First-principles data

## trigonal Ti2CN (P3m1), +2.4% axial strain along [0001] at fixed cross-section
DFT (PBE) results
near-Fermi-level density of states (DOS, window half-width ≈ 0.4 eV): 0.326 states/eV per atom
energy relative to the unstrained structure: 8.125 meV per atom
uniaxial tensile stress (negative in compression): 11.64 GPa

## Cu, under 1.5 GPa
MACE-MPA-0 (machine-learned potential) results
atomic volume: 11.9 A^3/atom
expt.: Cu (Fm-3m) at ambient pressure: volume 11.49 Å³/atom (180 K, diffraction)

## rhombohedral CdSnPAs (R3m), uniaxial [0001] strain of -1.6%
PBE+D3 results
atomic volume: 27.5 A^3/atom

## trigonal ordered Si0.5Ge0.5 (P3m1), (10-10)-plane biaxial strain: -1%
DFT (PBEsol) results
remark: doubtful: the gap is so narrow that the bands may be inverted
m_e*: 0.28 m0

## rhombohedral Li7VO6 (R3)
RPBE results
remark: doubtful: it includes the strain energy of another functional's geometry
heat of formation: -1.83 eV/atom

## GaTe, sheet, biaxial in-plane strain ε = +2.4%
PET-OMat-S+D3(BJ) (machine-learned potential) results
minimum optical phonon frequency ω_min at the Γ point (imaginary modes negative): 40.57 cm-1

## MgP2SnS6, sheet
DFT (PBEsol) results
orientationally averaged effective hole mass (harmonic average): 0.788 m0

## Hf2Ag (I4/mmm)
r2SCAN+SOC results
atomic volume: 20.4 A^3/atom